DFT results

DD-RSH-CAM predicts that W substituting for V in MgVO3 [Cmcm] (1 in 8) has a calculated largest energy gap near the Fermi level of 4.029 eV, a calculated electronic gap between occupied and empty levels of 3.195 eV, a net spin magnetisation per cell of 7 μ_B and a largest single-site spin moment (m_max) of 0.830 μ_B.
hybrid DFT (HSE06) predicts that triclinic SnSiTe3 [P-1, triclinic] has a calculated largest energy gap near the Fermi level of 0.370 eV and a calculated electronic gap between occupied and empty levels of 0.370 eV.
hybrid DFT (HSE06) predicts that Cu on the Ge site in orthorhombic GeF2 [P212121, orthorhombic] (1-in-8 replacement) has a calculated largest energy gap near the Fermi level of 2.700 eV, a calculated electronic gap between occupied and empty levels of 2.466 eV, a net spin magnetisation per cell of 1 μ_B and a largest single-site spin moment (m_max) of 0.801 μ_B.
DSH gives rhombohedral Zn3Al2Se6 [R3, rhombohedral] a calculated largest energy gap near the Fermi level of 3.459 eV and a calculated electronic gap between occupied and empty levels of 3.459 eV.
DD-PBE0 predicts that a neutral Cl interstitial in RbLiTeCl6 [P312] (27-atom cell) (remark: doubtful) has a calculated largest energy gap near the Fermi level of 3.664 eV.
HSE12s predicts that an isolated sheet of Mg2SeI2 has a calculated largest energy gap near the Fermi level of 3.501 eV and a calculated electronic gap between occupied and empty levels of 3.501 eV.
hybrid DFT (HSE06) predicts that P on the Te site (2-fold site) in monoclinic Al5Sb3Te3 [Pm, monoclinic] (1-in-9 replacement) has a calculated largest energy gap near the Fermi level of 1.228 eV, a calculated electronic gap between occupied and empty levels of 1.228 eV, a net spin magnetisation per cell of 1 μ_B and a largest single-site spin moment (m_max) of 0.430 μ_B.
DD-PBE0 gives In on the Ga site (site 3 of 3) in rhombohedral Ga3B2P5 [R3m, rhombohedral] (1-in-9 replacement) a calculated largest energy gap near the Fermi level of 1.122 eV and a calculated electronic gap between occupied and empty levels of 1.122 eV.
DFT (PBEsol) gives Mn substituting for Si in orthorhombic MgSiN2 [Pna21] (1 in 8) (remark: doubtful) a calculated largest energy gap near the Fermi level of 0.779 eV. As measured, undoped MgSiN2 (wurtzite-type superstructure, orthorhombic, Pna21) has a band gap of 5.6 eV (powder, X-ray absorption and emission spectroscopy).
hybrid DFT (HSE06) gives trigonal BaSrS2O8 [P-3m1, trigonal] a calculated largest energy gap near the Fermi level of 6.802 eV and a calculated electronic gap between occupied and empty levels of 6.802 eV.
DD-r²SCANH predicts that Y substituting for Nb in wolframite-type ScNbO4 [P2/c] (1 in 4) has a calculated largest energy gap near the Fermi level of 3.924 eV, a calculated electronic gap between occupied and empty levels of 0.613 eV, a net spin magnetisation per cell of 2 μ_B and a largest single-site spin moment (m_max) of 0.422 μ_B. When ScNbO4 (P2/c) is measured, the optical gap is 4.8 eV (from a fit with excitons, not a Tauc plot, at room temperature, by diffuse reflectance, on a powder).
DD-r²SCANH predicts that Pb3SeTe2 [P-1] has a calculated largest energy gap near the Fermi level of 0.982 eV and a calculated electronic gap between occupied and empty levels of 0.982 eV.